- D019 SnNi₃, pressure: 8 GPa: LDA calculated band gap 0.00 eV; vs experimental value: SnNi3 (P63/mmc) at ambient pressure: band gap 0 eV (metallic, no gap)
- CaSr₂Se₃ (space group Cmcm, orthorhombic): HSE06 calculated band gap 2.63 eV
- Mo2IrAg2Pt3 (space group Pmm2): vdW-DF-C09 calculated band gap 0.00 eV
- LiLa2FeO6 (space group R-3), +0.75% uniaxial strain along [0001]: HSE06 (remark: not the ground state) calculated band gap 2.70 eV
- ordered WS₀.₅SeTe₀.₅ (space group P3m1, trigonal), -0.8% equibiaxial strain in (0001): HLE17 calculated band gap 0.71 eV
- SnNbHf₂S₈ (space group P2/m, monoclinic), +1% axial strain in the [001] direction: HSE06+D3(BJ) calculated band gap 0.00 eV
- Ga₂Ir₂Mg (space group P4/mbm, tetragonal): vdW-DF2 calculated band gap 0.00 eV
- LiCsTeBr₄Cl₂ (space group C2, monoclinic): sX-LDA calculated band gap 3.11 eV
- ordered Cs₀.₅Rb₀.₅F₂ (space group C2/m, monoclinic): HSE06 calculated band gap 0.74 eV
- ordered HgS₀.₂₅Se₀.₇₅ (space group Pmm2, orthorhombic): TASK calculated band gap 0.00 eV
- HfCrCN (space group P2₁/c, monoclinic): PBEsol+DMFT calculated band gap 0.00 eV
- H8N2ClF (space group F-43m), at 2.5 GPa: DD-PBE0 calculated band gap 9.44 eV
- CoInS₂ (space group R3̄m, rhombohedral): sX-LDA calculated band gap 0.00 eV
- SnInNaTe₄ (space group I4̄, tetragonal): HSE06 calculated band gap 2.08 eV
- Au2AgSn (space group P4/mmm): HSE06 calculated band gap 0.00 eV
- Cu₂AgCo₉ (space group P1̄, triclinic), P1̄-ordered, unlike-pair fraction 67%: PBEsol calculated band gap 0.00 eV
- cubic GaV₄S₈, -0.75% equibiaxial strain in (001): LAK calculated band gap 0.00 eV; vs experimental value: unstrained GaV4S8 (cubic lacunar spinel, F-43m): band gap 0.26 eV (single crystal, 300 K, infrared reflectivity)
- Ni8AuInSn2 (space group P3m1), at 8 GPa: PBEsol calculated band gap 0.00 eV
- IrNi3Ag4 (space group R3m): PBEsol+DMFT calculated band gap 0.00 eV
- Bi₃PtNi (space group P2₁/m, monoclinic), +1.5% axial strain in the [001] direction: HSE12s calculated band gap 0.00 eV
- PbMg4SSe4 (space group R3m): HSE06 calculated band gap 1.94 eV
- C₄F₆ (space group R3̄m, rhombohedral): r²SCANh calculated band gap 7.43 eV
- C₁₇H₂₂O₅S (space group P1, triclinic): RS-DDH calculated band gap 6.12 eV
- Bi₄Mg₂Sr₃ (space group C2/m, monoclinic): PBEsol calculated band gap 0.00 eV
- Cu₆LaAs₂ (space group P4/mmm, tetragonal): WC calculated band gap 0.00 eV
- GaNiPdAu (space group Pmmm, orthorhombic): LDA calculated band gap 0.00 eV
- Cd₂NiY₃ (space group P3̄m1, trigonal): TM calculated band gap 0.00 eV
- Cd₂CuC₁₀N₄O₈H₁₄Cl₄ (space group P1̄, triclinic): r2SCAN (remark: doubtful: two programs disagree under PBEsol) calculated band gap 1.68 eV
- ordered Mg₀.₅Cd₀.₅S (space group P3m1, trigonal): HSE06 calculated band gap 3.03 eV
- sulfur dioxide (space group Aea2, orthorhombic), pressure: 2 GPa: GW (G₀W₀@r²SCAN) calculated band gap 6.03 eV
- V₂BiRbO₆ (space group I4̄2m, tetragonal): r2SCAN calculated band gap 0.00 eV
- RhTa₄ (space group I4/m, tetragonal): r2SCAN calculated band gap 0.00 eV